{"compound": "trigonal AgInSSe", "space_group": "P3m1", "method": "PBE+D3(BJ)", "mass density [g/cc]": 5.266, "mean nearest-neighbor separation [Å]": 2.542, "lattice constant a [Å]": 4.193, "unit-cell edge length c [Å]": 6.910, "average of the 3 shortest interatomic distances from the Ag site [Å]": 2.559}
{"compound": "Si2CGe", "space_group": "P-4m2", "system": "-1% uniaxial strain along [100]", "method": "GFN1-xTB (tight binding)", "calculated band gap [eV]": 0.00}
{"compound": "tetragonal Sr2FeO3Cl", "space_group": "P4/nmm", "system": "spins alternating (100) planes", "method": "r2SCAN", "largest atomic spin magnetic moment [Bohr magnetons]": 3.920, "measured": "Sr2FeO3Cl (P4/nmm): ordered moment 3.929 μB (for Fe, 4 K, neutron powder diffraction)"}
{"compound": "rhombohedral MnNi2SeO6", "space_group": "R3", "method": "r2SCAN", "magnetic moment [μ_B/atom]": 0.50}
{"compound": "orthorhombic Ge2N2O", "space_group": "Cmc2_1", "system": "+3% uniaxial strain along [010], other dimensions held", "method": "HSE06@PBE", "calculated min. direct gap [eV]": 4.059}
{"compound": "monoclinic WO3", "space_group": "P21/c", "system": "-1.6% uniaxial strain along [100]", "method": "PBE", "maximum first-shell bond length around oxygen [Å]": 2.014, "average transverse strain [%]": 0.447}
{"compound": "monoclinic In4O3", "space_group": "P2_1/m", "method": "r2SCAN+rVV10", "average DOS within approximately ±0.4 eV of the Fermi level [states/eV per atom]": 0.064}
{"compound": "tetragonal ZrTi4N5", "space_group": "I4/m", "system": "-1.5% uniaxial strain along [100]", "method": "PBEsol", "unit-cell edge length c [Å]": 4.309, "mass density [g/cc]": 5.997, "mean nearest-neighbor separation [Å]": 2.074, "shortest N–X distance (X in the first shell) [Å]": 2.042, "maximum first-shell bond length around nitrogen [Å]": 2.201, "average transverse strain [%]": 0.320}
{"compound": "tetragonal PbAl2SnO6", "space_group": "P4/mmm", "method": "r2SCAN", "formation energy from the elements [eV/atom]": -2.09}
{"compound": "monoclinic ZrMoSi4", "space_group": "P2", "method": "MACE-MPA-0 (machine-learned potential)", "formation energy from the elements [eV/atom]": -0.44}
{"compound": "orthorhombic InAl3Sb2As2", "space_group": "Amm2", "method": "MACE-MPA-0 (machine-learned potential)", "mean atomic volume [A^3/atom]": 27.9}
{"compound": "orthorhombic Sr2ZrSnO6", "space_group": "Amm2", "system": "at 2 GPa", "method": "PBEsol", "mean atomic volume [A^3/atom]": 13.6}
{"compound": "Sc2LaAlO6", "space_group": "R3", "system": "at 3 GPa", "method": "PBE", "lattice constant a [Å]": 5.395, "unit-cell edge length c [Å]": 14.32, "mass density [g/cc]": 4.856, "mean nearest-neighbor separation [Å]": 2.023, "shortest Al–X distance (X in the first shell) [Å]": 1.955, "maximum first-shell bond length around aluminum [Å]": 2.005}
{"compound": "sulvanite Cu3NbSe4", "space_group": "P-43m", "method": "PBEsol", "formation energy from the elements [eV/atom]": -0.40}
{"compound": "Zn4Te3S", "space_group": "Cm", "method": "PET-OMat-S+D3(BJ) (machine-learned potential)", "mean atomic volume [A^3/atom]": 25.9}
{"compound": "monoclinic silicon carbide (SiC)", "space_group": "Cm", "system": "+0.8% uniaxial strain along [010]", "method": "PBEsol", "average DOS within approximately ±0.2 eV of the Fermi level [states/eV per atom]": 0.211, "strain-induced change in total energy [meV per atom]": 0.358, "uniaxial stress (tension positive) [GPa]": 1.867}
{"compound": "tetragonal ScZrRu3Ni3", "space_group": "P-4m2", "system": "at 2.5 GPa", "method": "PET-MAD-S 1.6 (machine-learned potential)", "mean atomic volume [A^3/atom]": 13.7}
{"compound": "InGaN2", "space_group": "P3m1", "system": "-1% uniaxial strain along [0001]", "method": "HSE06@PBE", "calculated min. direct gap [eV]": 1.343, "measured": "In0.5Ga0.5N (alloy, wurtzite, P63mc): band gap 1.75 eV (film, 295 K, optical absorption)"}
{"compound": "GeSb2Se4", "space_group": "I-4m2", "system": "at 6 GPa", "method": "PET-OMAD-S (machine-learned potential)", "mean atomic volume [A^3/atom]": 23.2}
{"compound": "trigonal HfSnS2Se2", "space_group": "P3m1", "method": "PBE+D3(BJ)", "mean atomic volume [A^3/atom]": 23.5}
{"compound": "Ge2TeSe", "system": "sheet, +2% uniaxial strain along a shortest lattice vector, other dimensions held", "method": "HSE06@PBE", "calculated min. direct gap [eV]": 1.285}
{"compound": "zincblende silver iodide", "method": "r2SCAN", "remark": "doubtful: it includes the strain energy of another functional's geometry", "formation energy from the elements [eV/atom]": -0.42, "measured": "formation enthalpy -14.91 kcal/mol (zinc blende (γ))"}
{"compound": "rhombohedral Hg2AsBr", "space_group": "R-3m", "system": "on the lattice of Hg2PBr", "method": "r2SCAN", "calculated band gap [eV]": 0.00}
{"compound": "PtTi3GeSi3", "space_group": "Pm", "method": "PBE", "average of the 10 shortest interatomic distances from the Ti site [Å]": 2.789}